* MgHg2S3 in #156: DFT (PBEsol) c44 14.23 GPa, Poisson's ratio (Hill) 0.375, isotropic aggregate V_P 3.687 km s⁻¹, polycrystalline shear wave velocity 1.650 km s⁻¹, Debye temperature Θ_D from the average sound velocity 191.0 K
* calcite-type gallium borate: TM ΔH_f -2.2 eV atom⁻¹
* MgMoO4 in I41/a: GW (G0W0 from HSE06) calculated E_gap 4.4 eV; vs experiment: MgMoO4 (C2/m): band gap 4.97 eV (single crystal, optical absorption edge)
* RhSi2 in #225: SG4 calculated E_gap 0.0 eV
* InAlP2 in #115, at 1 GPa: MS0 volume 23 Å3/atom
* ZnPtSb in #216: PET-MAD-S 1.6 (machine-learned potential) volume 20 Å3/atom
* CdSe in Fm-3m, at 0.5 GPa: vdW-DF3-opt1 electronic DOS in a window of about ±0.2 eV centered on the Fermi energy 0.333 states/eV per atom, Fermi velocity averaged over the Fermi surface 4.236 10⁵ m/s
* MoP2 (molybdenum diphosphide) in #36, -1.5% uniaxial strain along [100]: r²SCAN-L volume 15 Å3/atom
* SnC in P42/mnm, +1% uniaxial strain along [001]: HSE06 hybrid DFT (remark: doubtful: the pseudopotential, basis or grid may have caused an error) calculated E_gap 2.5 eV
* zinc-blende cobalt mononitride, at 6 GPa: MACE-MPA-0 (machine-learned potential) (remark: without LO-TO splitting) highest Γ-point phonon frequency 290 cm⁻¹
* MgCuVO4 in Cmcm: r²SCAN+D3(BJ)-ATM volume 11 Å3/atom
* RuNiIr in #107: SevenNet-0 (machine-learned potential) lowest optical phonon frequency at Γ (imaginary shown as negative) 96.49 cm⁻¹
* Fe2C (diiron carbide) in #140: r2SCAN meta-GGA magnetization M 1.5 μB/atom; vs experiment: Fe2C (ε): saturation moment per atom 1.15 μB
* chalcopyrite cadmium tin arsenide, -0.8% biaxial strain in the (110) plane: HSE06 hybrid DFT calculated E_gap 0.3 eV; vs experiment: unstrained CdSnAs2 (I-42d): band gap 0.26 eV
* LuPtP in P-6m2, on the lattice of YPtP: HSE06 hybrid DFT electronic DOS in a window of about ±0.2 eV centered on the Fermi energy 0.288 states/eV per atom, Fermi velocity averaged over the Fermi surface 7.291 10⁵ m/s
* CaZn4SeTe4 in #44: r²SCAN+D3(BJ) (remark: without LO-TO splitting) highest Γ-point phonon frequency 259 cm⁻¹
* Al3PAs2 in #186, -3% uniaxial strain along [1-100], other dimensions held: GFN1-xTB (tight binding) total energy per atom referenced to zero strain 7.110 meV/atom, σ_uniaxial (tensile > 0) -3.588 GPa
* ZrAs2O6F2 in #164, at 8 GPa: HSE06+D3 lowest optical phonon frequency at Γ (imaginary shown as negative) 70.98 cm⁻¹
* Cs2KAt3 in #164: DFT (PBEsol) c13 8.36 GPa, c33 12.81 GPa, c44 8.00 GPa, Poisson's ratio (Hill) 0.306, isotropic aggregate V_P 1.807 km s⁻¹, polycrystalline shear wave velocity 0.956 km s⁻¹
* CaRuCuSi2 in #119: DFT (PBEsol) volume 16 Å3/atom
* VCoGe in #194, -2.4% biaxial strain in the (0001) plane: WC (remark: doubtful: the average over energy may be far from the value at the Fermi level itself, and can even change the other way) electronic DOS in a window of about ±0.2 eV centered on the Fermi energy 1.048 states/eV per atom
* In2GaAlSb4 in #6: r2SCAN meta-GGA ΔH_f -0.2 eV atom⁻¹
* GaAl4BN6 in #8: DFT (PBEsol) volume 10 Å3/atom
* Ba3SrO4 in Cmmm: DD-RSH-CAM calculated E_gap 4.6 eV
* BaSO4 (barium sulfate) in #141: DFT (PBEsol) (remark: doubtful) hole eff. mass (directional harmonic avg.) 5.333 m0
* RbKAgP in P21/m: DFT (PBEsol) ΔH_f -0.3 eV atom⁻¹
* L10 MnRh in P4/mmm: r²SCAN+SOC magnetization M 2.1 μB/atom
* K3GaP2O8 in #12: DFT (PBEsol) (remark: doubtful) hole eff. mass (directional harmonic avg.) 1.935 m0
* Ag (silver) in #225, -1% uniaxial strain along [110]: HSE06 hybrid DFT electronic DOS in a window of about ±0.2 eV centered on the Fermi energy 0.232 states/eV per atom, Fermi velocity averaged over the Fermi surface 16.24 10⁵ m/s
* Rb2CdSnCl6 in #148: DFT-LDA hole eff. mass (directional harmonic avg.) 0.714 m0
* Mn3Pb in P63/mmc: r2SCAN meta-GGA (remark: doubtful) lowest optical phonon frequency at Γ (imaginary shown as negative) 68.04 cm⁻¹
* Y6NiPdAg4 in #12: r2SCAN meta-GGA theoretical density 6.915 g/cc, average distance from each atom to its closest neighbor 3.041 Å, cell length a 15.14 Å, cell parameter along the b axis 5.027 Å, c-axis lattice parameter 8.719 Å, β angle of the conventional unit cell 125.1 deg